Computed values

Cs2BaCd2Te4(010) surface (space group C2/m, No. 12), thickness t = 9.4 Å by DFT-r2SCAN -> computed smallest direct gap 1.476 eV
FrAlPo2(001) surface (space group C2/c, No. 15), thickness t = 12.3 Å by HSE12 -> computed smallest direct gap 2.552 eV
HgZn2S3, (11-20)-oriented film, ≈8-Å-thick layer with the outermost S substituted by Se, indices in the ordered crystal's lattice basis by DFT-HSE06 -> computed smallest direct gap 2.646 eV
ZrSnS3Se (space group Pmn21), sheet, 3 layers by rMS-RPBEl -> computed smallest direct gap 0.980 eV
alpha-ZrNCl, isolated sheet, number of layers: 1 by evGW0@PBEsol -> computed smallest direct gap 3.680 eV; vs expt.: bulk ZrNCl (R-3m): smallest direct gap 3.4 eV (at an unstated temperature, by optical absorption)
ordered PbS0.5Se0.5(110) surface (space group P4/nmm, No. 129), thickness t = 12.3 Å by HSE03 -> computed smallest direct gap 1.755 eV; vs expt.: bulk PbS0.5Se0.5 (alloy, Fm-3m): band gap 0.33 eV (300 K)
ordered Cd0.6Zn0.4S0.6Te0.4(010) surface (space group Cm, No. 8), thickness t = 4.2 Å by vdW-DF2 -> computed smallest direct gap 1.973 eV
SnS (space group P2_12_12_1, No. 19) by DFT-HSE06 -> computed smallest direct gap 1.954 eV; vs expt.: SnS (orthorhombic puckered-layer (Pmcn), Pnma): smallest direct gap 1.28 eV (300 K, polarized reflection/transmission)
CaSiN2(110) surface (space group I-42d, No. 122), thickness t = 3.7 Å by DFT-HSE06 -> computed smallest direct gap 3.249 eV; vs expt.: bulk CaSiN2 (orthorhombic, Pbca): optical gap 4.16 eV (powder, diffuse reflection spectrum)
PbClBr (space group Pnma), (001) surface, 13.7 Å film by GW (G0W0@PBEsol) -> computed smallest direct gap 4.590 eV
CsRbCaCl4(100) surface (space group I4mm, No. 107), thickness t = 5.3 Å by DFT-HSE06 -> computed smallest direct gap 6.101 eV
Li2TeCl6 (space group P-31m, No. 162) by HISS+SOC -> computed smallest direct gap 3.543 eV, hole mass (harmonic mean over directions) 1.917 m_e